Computed values

Compound	Symmetry	System	Theory	Remark	Result	experiment
rocksalt NaCl	Fm-3m	-	GW (G₀W₀@PBE)	-	calculated electronic band gap 8.07 eV	band gap 8.5 eV (rock-salt, approximate)
rocksalt ZrC	Fm-3m	(001) biaxial strain, ε = +0.75%	DFT-r2SCAN	-	phonon-induced electrical resistivity parallel to the basal plane at 300 K 19.42 μΩ cm; phonon-induced electrical resistivity in the c direction at 300 K 18.67 μΩ cm; electron-phonon coupling constant λ 0.201; conduction-electron mean free path at 300 K 19.89 nm	unstrained ZrC (cubic (A1), Fm-3m): resistivity 42 μΩ cm; unstrained ZrC (cubic, Fm-3m): resistivity 70 μΩ cm
tetragonal B2NP	P-4m2	(001) biaxial strain, ε = -0.5%	GFN1-xTB (tight binding)	-	calculated smallest valence-to-conduction band gap at the same k-point 3.200 eV	-
L12 TaRh3	-	-	DFT (LDA)	-	cell volume per atom 14.0 A^3/atom	volume 14.38 Å³/atom (diffraction)
Al3P2Sb	I-4m2	+0.8% biaxial strain in the (001) plane	DFT-PBEsol	-	electron effective mass 0.33 m_0	-
tetragonal SnSiO4	I-4	-	DFT (LDA)	doubtful	hole effective mass m_h* harmonically averaged over directions 3.920 m_0	-
B2 RuTi	Pm-3m	-	DFT-PBE	-	C44 86.82 GPa; Hill-averaged Poisson ratio 0.284; speed of sound (longitudinal, polycrystalline) 6.520 km/s; polycrystalline shear wave velocity 3.582 km/s; Debye temperature from elastic constants 486.3 K	-
trigonal Hf2TiCN2	P3m1	-	DFT-r2SCAN	-	resistivity–mean free path product in the basal plane 8.959 10⁻¹⁶ Ω m²; (ρλ)_c 14.29 10⁻¹⁶ Ω m²; Hill-averaged Poisson ratio 0.215; speed of sound (longitudinal, polycrystalline) 6.747 km/s; polycrystalline shear wave velocity 4.066 km/s; Debye temperature from elastic constants 597.6 K	-
tetragonal copper aluminum indium telluride Cu2AlInTe4	I-4	-	DFT (LDA)	-	electron effective mass 0.06 m_0	-
MgAl2O4 spinel	-	-	DFT-PBEsol	-	hole effective mass m_h* harmonically averaged over directions 2.615 m_0	-
c-BAs	-	-	PET-OMAD-S (machine-learned potential)	-	bulk modulus 134 GPa	bulk modulus 148 GPa (cubic)
tetragonal titanium vanadium carbide TiVC2	P4/mmm	-	DFT-PBEsol	-	bulk modulus 295 GPa	-